DFT results

When CsNaZnS2 [C2/c] is calculated with DFT (LDA), the average electron effective mass is 0.24 mₑ.

When Al6InN7 [Imm2] is calculated with SevenNet-0 (machine-learned potential), the Hill shear modulus is 94.78 GPa, the aggregate Young's modulus Y (VRH) is 243.9 GPa, the Hill-averaged Poisson ratio is 0.286 and the empirically estimated Vickers hardness is 14.31 GPa.

When CaKBrI2(010) [P21/m] (4.6 Å film) is calculated with DFT-r2SCAN, the electron affinity is 2.15 eV.

We ran DFT-PBEsol on Bi3SeS3 [P21/m] and found that its density of electronic states g(E) within roughly 0.4 eV on either side of the Fermi level is 0.265 states/eV per atom.

We ran PET-OMAD-S (machine-learned potential) on Nb substituting for Ti (next to 8 Ti and 4 Zn) in Ti4AuZn [P4/mmm] (1 in 16) and found that its substitutional energy is 0.31 eV.

When a neutral Pd vacancy in ZnAu5Pd2 [Pbam] (32-atom cell, from the pure elements) is calculated with DFT-PBEsol, the formation enthalpy is 1.25 eV.

We ran DFT-PBEsol on CrCuBaTe3 [P21/m] (remark: without LO-TO splitting) and found that its ω_max(Γ) is 226 cm^-1.

When a (100)-oriented film of Ni4Pd (about 7 Å thick ({211} on the underlying cubic axes)) is calculated with DFT-r2SCAN, the density of electronic states g(E) within roughly 0.2 eV on either side of the Fermi level is 0.984 states/eV per atom, the spin polarisation in the vicinity of the Fermi level is -72.23 % and the largest on-site spin moment is 0.876 μ_B.

When neutral interstitial H in Ta2O5 (tantala) [Cmcm] (42-atom cell, O-rich) is calculated with DFT-PBEsol, the formation enthalpy is 0.08 eV.

When ZrSe2Br2 [C2/m] is calculated with evGW@r2SCAN, the theoretical largest spacing between adjacent energy levels near the Fermi level is 2.645 eV and the theoretical occupied-unoccupied gap is 2.645 eV.

Measurements on MnCr2S4 (Fd-3m) find an ordered moment of 4.7 μB (powder, for Mn, 4.2 K, neutron diffraction). When MnCr2S4 [P-1] is calculated with DFT-HSE06, the theoretical largest spacing between adjacent energy levels near the Fermi level is 1.627 eV, the theoretical occupied-unoccupied gap is 1.627 eV and the largest on-site spin moment is 4.303 μ_B.

We ran DFT-r2SCAN on AuNi4La2Sb3 [P-4m2] and found that its density of electronic states g(E) within roughly 0.4 eV on either side of the Fermi level is 0.543 states/eV per atom.

When Pb2SeTe(100) [Pmmn] (13.3 Å film) is calculated with HSE12, the VBM depth below vacuum is 4.96 eV.

When the (110) surface of CaPtAl4 [Cmcm] (12.1 Å film) is calculated with MS0, the theoretical electronic band gap is 0.00 eV.

When Bi replacing Mo (next to 6 S) in Mo3NbS7Se [Pm] (1 in 6) is calculated with HSE06+D3(BJ) (remark: doubtful: it includes the strain energy of another functional's geometry), the substitutional energy is 5.55 eV.

We ran r2SCAN+D3(BJ) on a two-dimensional (2D) nanosheet of SnHf2S6 [P-31m] (2 layers) and found that its electron affinity is 5.81 eV.

When Fe5As(010) [Cmmm] (11.8 Å film) is calculated with BEEF-vdW, the theoretical electronic band gap is 0.00 eV.

When a neutral Ni vacancy in Ga3NiRh2 [P4/mmm] (24-atom cell) is calculated with optB88-vdW, the density of electronic states g(E) within roughly 0.4 eV on either side of the Fermi level is 0.433 states/eV per atom.

We ran DFT-PBEsol on S replacing O (site 1 of 3) in double perovskite TaAlCa2O6 (1 in 24) and found that its substitutional energy is 4.74 eV.

We ran DFT (LDA) on InAg3(100) [I4/mmm] (8.3 Å film) (remark: doubtful: it includes the strain energy of another functional's geometry) and found that its surface energy is 1.17 J/m^2.

We ran DFT-PBEsol on GaCuY2 [Fm-3m] and found that its enthalpy of formation is -0.43 eV per atom.

We ran SevenNet-0 (machine-learned potential) on Nb4AgCu3O12 [P1] and found that its bulk modulus B0 is 149 GPa.

When Sc replacing Ag in Ag2O3 (disilver trioxide) [Fdd2] (1 in 12) is calculated with DFT-r2SCAN, the unit cell dimension a is 10.50 angstrom, the lattice constant b is 12.89 angstrom, the lattice parameter c is 3.691 angstrom, the average distance from the dopant site to its 4 nearest neighbors is 2.097 angstrom and the change in average atomic volume is -0.119 %.

We ran DFT-PBEsol on Ir2Ba2BGe2(010) [C2/m] (6.4 Å film) and found that its workfunction is 3.17 eV.

When half-Heusler RhTiSb [F-43m] is calculated with DFT-PBEsol, the theoretical minimum direct band gap is 1.681 eV.

When a (10-10)-oriented film of GaPdMg (about 8 Å thick (on the ordered crystal's own axes)) is calculated with DFT-r2SCAN, the density of electronic states g(E) within roughly 0.2 eV on either side of the Fermi level is 0.375 states/eV per atom.

We ran PBEsol+DMFT on Cl replacing Se (site 1 of 3) in W2Nb2S5Se3 [P1] (1 in 6) and found that its largest local d moment surviving at long times in the paramagnet is 0.198 μ_B and its highest instantaneous on-site magnetic moment of the d electrons is 1.695 μ_B.

When the (100) surface of LuCuCoP2 [I-4m2] (7.5 Å film) is calculated with DFT-PBEsol, the density of electronic states g(E) within roughly 0.2 eV on either side of the Fermi level is 0.533 states/eV per atom.

When a neutral Ga vacancy (site 6 of 6) in Ga6As5Sb [Pm] (48-atom cell, from the pure elements) is calculated with r2SCAN+D3(BJ)-ATM (remark: doubtful), the formation enthalpy is 3.10 eV.

We ran DFT-PBEsol on FeOsP2 [Pmc21] and found that its density of electronic states g(E) within roughly 0.4 eV on either side of the Fermi level is 0.449 states/eV per atom, its Hill shear modulus is 127.4 GPa, its aggregate Young's modulus Y (VRH) is 325.5 GPa, its Γ-point frequency of the computational cell's topmost phonon branch is 481.4 cm^-1, its Hill-averaged Poisson ratio is 0.277 and its polycrystalline P-wave velocity is 6.283 km s⁻¹.

When Zn3Ni2Sr [P6/mmm] is calculated with WC, the density of electronic states g(E) within roughly 0.4 eV on either side of the Fermi level is 0.502 states/eV per atom.

We ran DFT-r2SCAN on a neutral O vacancy (5-fold site) in Ac2CoSnO6 [C2/m] (30-atom cell, from the pure elements) (remark: not the ground state) and found that its formation enthalpy is 4.72 eV.